According to r2SCAN, B4 MgO has a modulus of rigidity (G) of 48 GPa and a modulus of elasticity of 127 GPa. Experimentally, MgO (Fm-3m) has a Young's modulus of 310 GPa (ceramic, typical value). Experimentally, MgO (cubic, Fm-3m) has a shear modulus of 130.3 GPa.
According to r2SCAN, Nd6YGa (space group P4/mmm) has a K0 of 36 GPa.
According to r2SCAN, Sn5Sb6 (space group No. 129) has a spin polarization P of the electric current (P < 0 for minority spin) of 0.00 %, a smallest principal value of the plasma frequency tensor of 2.48 eV, a maximum directional plasma frequency ωp,max of 8.50 eV, a resistivity scaling figure of merit ρ0 × λ of 13.3 10⁻¹⁶ Ω m², a product of bulk resistivity and mean free path along the most favourable axis of 9.4 10⁻¹⁶ Ω m² and a product of bulk resistivity and mean free path along the least favourable axis of 87.7 10⁻¹⁶ Ω m².
At the r2SCAN level, K3Ba4Mn12Ga4As16 (space group No. 164) shows a modulus of rigidity (G) of 28 GPa and a modulus of elasticity of 69 GPa.
At the r2SCAN level, Sr4Be2Al6O3(BO3)8 (space group No. 155) shows a modulus of rigidity (G) of 23 GPa and a modulus of elasticity of 63 GPa.
According to G0W0@r²SCAN, VNiPt2 (space group Pmmn) (start: r²SCAN) has an excited-electron lifetime at 2 eV from one-shot GW of 3.3 fs, a G0W0 electron inelastic scattering length at 2 eV of 2.1 nm, a G0W0 hole lifetime at 2 eV of 2.7 fs, an inelastic scattering length of holes at 2 eV in the G0W0 approximation of 0.6 nm and a G0W0 electron inelastic scattering length at 5 eV of 1.3 nm.
At the HSE06 level, Cu2SiS3 (space group No. 36) shows a computed energy gap of 2.50 eV. In the lab, Cu2SiS3 (Cc) shows a band gap of 2.56 eV (powder).
At the DD-RSH-CAM with spin-orbit coupling level, CaY2O4 (space group No. 227) shows a computed DD-RSH-CAM direct–fundamental gap difference Eg,dir − Eg of 0.10 eV.
According to r2SCAN, Mg4Ti5N9 (space group No. 12) has a modulus of rigidity (G) of 179 GPa and a modulus of elasticity of 425 GPa.
According to r²SCAN+rVV10, PdBi2 (space group No. 140) has a K0 of 87 GPa.
According to HSE06 with spin-orbit coupling where it matters, at 300 K, Sr3PbO4 (space group No. 42) has a hole density-of-states effective mass (HSE06) of 0.90 m_e.
At the r2SCAN level, the ordered Mg0.5Zn0.5S (110) surface (space group No. 122) shows a γ_surf of 0.61 J m-2.